DFT results

At the B3LYP level, zinc-blende CdTe (space group F-43m) (+2% biaxial strain in the (111) plane) shows a calculated direct band gap of 1.470 eV. Experimentally, unstrained CdTe (F-43m) has a band gap of 1.44 eV. At the HSE06 hybrid DFT level, Nb2 O10 Ta1 V1 (space group Cm, no. 8) shows a calculated direct band gap of 2.270 eV. At the DFT (PBE) level, K2NaAlF6 (space group Fm-3m) (+1.5% biaxial strain in the (111) plane, other dimensions held) shows a calculated direct band gap of 6.653 eV. At the HSE06@PBE level, KBr (space group Fm-3m) (on the lattice of KCl) shows a calculated direct band gap of 5.964 eV. Experimentally, unstrained KBr (NaCl structure, Fm-3m) has a band gap of 7.5 eV (approximate value). According to HSE03, cubic GeTe (space group Fm-3m) has a calculated direct band gap of 0.645 eV. At the DFT (PBEsol) level, fergusonite YNbO4 (space group C2/c) (at 5 GPa) shows a calculated direct band gap of 3.705 eV. As measured, YNbO4 (C2/c) at ambient pressure has a band gap of 4.1 eV (powder, absorption edge and luminescence excitation). At the DFT (PBEsol) level, Bi1 Cd1 O6 V1 (space group P$\bar{1}$, no. 2) (on the lattice of CdTaVO6) shows a calculated direct band gap of 0.851 eV. At the DFT-LDA level, Hf1 O6 Sr2 Zr1 (space group Amm2, no. 38) shows a calculated direct band gap of 3.743 eV.